Calculated properties

| Formula | Space group | Case | Theory | Remark | Volume [Å³/atom] | experiment |
|---|---|---|---|---|---|---|
| MgLuPd4In2 | R-3m | - | PET-MAD-S 1.6 (machine-learned potential) | - | 17.6 | - |
| Sn₅SSe₃Te | No. 107 | at 1 GPa | PET-OMAD-S (machine-learned potential) | - | 26.4 | - |
| Hf₂TaTe₆ | No. 12 | - | r²SCAN+D3(BJ) | - | 30.0 | - |
| MnFeGe | No. 194 | - | r2SCAN | doubtful | 13.3 | - |
| ScZrFeGe₂ | No. 12 | - | PBEsol | - | 16.5 | - |
| NbSn₃Se₇Te | No. 156 | - | rev-vdW-DF2 | - | 24.7 | - |
| CaCe₃Se₄ | No. 65 | - | SevenNet-0 (machine-learned potential) | - | 26.6 | - |
| C6H5NO2 | P-1 | at 1 GPa | rVV10 | doubtful: two programs disagree under rVV10 | 8.8 | C6H5NO2 (P-1) at ambient pressure: volume = 9.83 Å³/atom (293 K, diffraction) |